Calculated properties

Within rigid-ion Morse (force field), B1 CaO (+1% (110) biaxial strain) is found to have a volume per atom of 14 Å³/atom. Measurements on unstrained CaO (Fm-3m) find a volume of 13.91 Å³/atom (diffraction).
Within PBEsol, ZnCdO2 (P4/mmm) (+2.4% uniaxial strain along [001]) is found to have a volume per atom of 12 Å³/atom.
Within PBEsol, MgLaScCd (F-43m) (+1% uniaxial strain along [100]) is found to have a minimum optical phonon frequency ω$_{min}$ at the Γ point (imaginary modes negative) of 98.34 cm⁻¹.
Ga$_2$AlPAs$_2$ (I$\bar{4}$m2, no. 119) was studied in GFN1-xTB (tight binding), where its minimum optical phonon frequency ω$_{min}$ at the Γ point (imaginary modes negative) equals 60.22 cm⁻¹.
Within PBEsol, NiCu$_2$Sn$_4$ (C2/m, no. 12) (uniaxial strain ∥ [001]: +1%) is found to have a DOS within ~0.2 eV of E$_F$ of 0.361 states/eV per atom, a strain energy per atom of 0.653 meV/atom and a σ$_{uniaxial}$ (tensile > 0) of 0.981 GPa.
Within r2SCAN, LaSi2 (P63mc) is found to have a crystal density of 4.651 g/cm^3, an average nearest-neighbor distance ⟨d$_{NN}$⟩ of 2.599 Å, a unit cell dimension a of 3.991 Å, a c of 10.10 Å and an average of the 16 shortest interatomic distances from the La site of 3.547 Å. In the lab, LaSi2 (ThSi2 type, I41/amd) shows a density of 5.17 g/cm³.
Within SCAN, Hg4SSe3 (R3m) (remark: doubtful: it includes the strain energy of another functional's geometry) is found to have an enthalpy of formation of -0.2 eV per atom.
Within RPA@r²SCAN, wurtzite InP (P6$_3$mc, no. 186) is found to have an enthalpy of formation of -0.3 eV per atom. Experimentally, InP (cubic, F-43m) has a formation enthalpy of -0.44 eV/atom.
KLiO (I4/mmm) was studied in MACE-MPA-0 (machine-learned potential), where its volume per atom equals 21 Å³/atom.
Within r²SCAN+D4, AsP$_3$ (R3, no. 146) is found to have a calculated band gap of 1.2 eV.
Within PET-OMat-S (machine-learned potential), EuFCl (P4/nmm, no. 129) (remark: without LO-TO splitting) is found to have a maximum zone-center phonon frequency (no LO-TO splitting) of 290 cm⁻¹.
PdNiO$_2$ (R$\bar{3}$m, no. 166) was studied in HSE06, where its volume per atom equals 11 Å³/atom.
Within OFR2, BaCdAu$_2$Ag (F222, no. 22) is found to have a volume per atom of 24 Å³/atom.
Within HLE17, BGa$_2$As$_2$Sb (P3m1, no. 156) is found to have a harmonic mean of the directional hole effective masses of 0.126 m0.
Sc$_2$Sn (P6$_3$/mmc, no. 194) was studied in HISS, where its calculated band gap equals 0.0 eV.
Within MACE-MPA-0 (machine-learned potential), MgY$_2$O$_4$ (Fd$\bar{3}$m, no. 227) is found to have an enthalpy of formation of -3.3 eV per atom.
Ti$_4$CuAg (P4/mmm, no. 123) was studied in AM05 (remark: doubtful: it includes the strain energy of another functional's geometry), where its enthalpy of formation equals -0.1 eV per atom.
BVO4 (I41/amd) was studied in PBEsol+U, where its conduction-band effective mass equals 2.47 m0.
Within r2SCAN, LiInSn$_2$O$_6$ (R3, no. 146) is found to have an enthalpy of formation of -1.9 eV per atom.
MgHg4Se5 (R3m) was studied in HSE06, where its calculated band gap equals 0.2 eV.
Within r2SCAN, NbRu$_2$ (I4/mmm, no. 139) is found to have a crystal density of 10.79 g/cm^3, an average nearest-neighbor distance ⟨d$_{NN}$⟩ of 2.626 Å, a unit cell dimension a of 2.748 Å, a c of 12.03 Å and an average of the 12 shortest interatomic distances from the Nb site of 2.857 Å.
RbMgAuSe$_2$ (P2/c, no. 13) was studied in r2SCAN, where its conduction-band effective mass equals 0.35 m0.
Within r2SCAN, ordered Ba$_2$Zn$_{0.5}$Cd$_{0.5}$ (Cmmm, no. 65) (-1.5% (001) biaxial strain) is found to have a first-shell Ba bond distance (max.) of 4.210 Å and a strain perpendicular to the (001) plane of 0.779 %.
Hf3Se (Cmcm) (on the lattice of Ti3Se) was studied in r2SCAN, where its DOS within ~0.2 eV of E$_F$ equals 0.389 states/eV per atom.
Within SevenNet-0 (machine-learned potential), IrPdO$_4$ (Cmmm, no. 65) (remark: without LO-TO splitting) is found to have a maximum zone-center phonon frequency (no LO-TO splitting) of 660 cm⁻¹.
LaNiB$_2$ (Amm2, no. 38) was studied in r2SCAN, where its volume per atom equals 15 Å³/atom.
LaTaO4 (Cmc21) (-2.4% biaxial strain in the (010) plane) was studied in PET-MAD-S 1.6 (machine-learned potential), where its volume per atom equals 13 Å³/atom. In experiments on unstrained LaTaO4 (Cmc21), the volume is 13.63 Å³/atom (diffraction).
Zn$_2$Ge$_2$P$_3$Sb (C2, no. 5) was studied in PBEsol+D3 (remark: doubtful: it includes the strain energy of another functional's geometry), where its enthalpy of formation equals -0.1 eV per atom.
ordered Cd$_{0.2}$Hg$_{0.8}$Se (I$\bar{4}$, no. 82) was studied in r2SCAN, where its enthalpy of formation equals -0.4 eV per atom.
TlCdRhF$_6$ (P312, no. 149) was studied in PBEsol, where its static k value equals 8.
Within r2SCAN, Bi2O2Se (I4/mmm) is found to have a volume per atom of 19 Å³/atom. In experiments on it, the volume is 18.49 Å³/atom (diffraction).
Within MACE-MPA-0 (machine-learned potential), Sr$_2$AgCu (R3m, no. 160) is found to have an enthalpy of formation of -0.2 eV per atom.